Cu5PdNi2 [I4/mmm] by WC -> DOS within ~0.2 eV of E$_F$ 0.733 states/eV per atom
HfPtTe$_4$ [C2/m] by rSCAN -> DOS within ~0.2 eV of E$_F$ 0.272 states/eV per atom
delta-tungsten mononitride [P-6m2] by HSE06 -> DOS within ~0.2 eV of E$_F$ 0.426 states/eV per atom, average band velocity magnitude at E$_F$ 8.402 10⁵ m/s
Mn$_4$MoTi [F-43m] by LDA -> DOS within ~0.2 eV of E$_F$ 1.639 states/eV per atom
NbW2Co4 [I4mm] by PBEsol -> DOS within ~0.2 eV of E$_F$ 1.263 states/eV per atom, spin polarisation in the vicinity of the Fermi level -26.21 %, largest local spin magnetic moment μ$_{spin}$ 1.353 μ_B
Nb$_3$Ru$_5$Ti$_2$ [P4/mmm], +3% shear strain between [001] and [110] by HISS -> DOS within ~0.2 eV of E$_F$ 0.453 states/eV per atom, energy relative to the unstrained structure 4.660 meV per atom, τ 3.313 GPa
Co$_3$Ni$_4$Pd [C2/m], at 2.5 GPa by PBEsol -> DOS within ~0.2 eV of E$_F$ 1.117 states/eV per atom, spin polarisation in the vicinity of the Fermi level -71.77 %, largest local spin magnetic moment μ$_{spin}$ 1.713 μ_B
Mg2Cu [Fm-3m], on the lattice of Mg2Ni by PBEsol -> DOS within ~0.2 eV of E$_F$ 0.444 states/eV per atom, average band velocity magnitude at E$_F$ 9.828 10⁵ m/s, G$_{Hill}$ 14.09 GPa, Young's modulus E in the Hill approximation 39.40 GPa, elastic stiffness constant C$_{11}$ 99.11 GPa, elastic stiffness constant C$_{12}$ 46.93 GPa
GeSb$_3$ [R-3m] by WC -> DOS within ~0.2 eV of E$_F$ 0.407 states/eV per atom
Ta4Ir [I4/m] by vdW-DF2 -> DOS within ~0.2 eV of E$_F$ 0.640 states/eV per atom
BiCuIn$_2$ [R3m], +1.2% biaxial strain in the (0001) plane by LDA -> DOS within ~0.2 eV of E$_F$ 0.439 states/eV per atom, average band velocity magnitude at E$_F$ 9.031 10⁵ m/s
Gd$_3$O [P6$_3$22] by HSE06 -> DOS within ~0.2 eV of E$_F$ 0.446 states/eV per atom, spin polarisation in the vicinity of the Fermi level 42.17 %, largest local spin magnetic moment μ$_{spin}$ 7.289 μ_B
iron monoaluminide [R-3m] by WC (remark: not the ground state) -> DOS within ~0.2 eV of E$_F$ 0.585 states/eV per atom, average band velocity magnitude at E$_F$ 4.291 10⁵ m/s, spin polarisation in the vicinity of the Fermi level -41.63 %, largest local spin magnetic moment μ$_{spin}$ 2.042 μ_B; vs measured: FeAl (Pm-3m): ordered moment = 0 μB (for Fe)
CrNi$_3$Pt$_4$ [I4/mmm] by PBEsol -> DOS within ~0.2 eV of E$_F$ 1.406 states/eV per atom, spin polarisation in the vicinity of the Fermi level -2.28 %, largest local spin magnetic moment μ$_{spin}$ 2.113 μ_B, magneto-crystalline anisotropy energy per atom (positive values indicate an easy axis) -0.292 meV per atom, MAE per unit volume (positive for easy-axis anisotropy) -3.606 MJ/m³, orbital moment of the most magnetic element 0.077 μ_B
Pt$_7$Zr [Fm-3m], +3% uniaxial strain along [111] by LAK -> DOS within ~0.2 eV of E$_F$ 0.913 states/eV per atom
Al$_2$CuTi$_2$ [R3m], +2% uniaxial strain along [0001] by r2SCAN -> DOS within ~0.2 eV of E$_F$ 0.729 states/eV per atom, energy relative to the unstrained structure 4.609 meV per atom, uniaxial normal stress (compression negative) 4.455 GPa